r2SCAN run on Pb2ZnReO6 (space group I4/m) finished: V/N = 12.7 A^3/atom
LDA run on calcite-type indium(III) borate, uniaxially strained by -1% along [1-100] finished: V/N = 10.3 A^3/atom [observed: unstrained InBO3 (R-3c): volume 10.36 Å³/atom (296 K, diffraction)]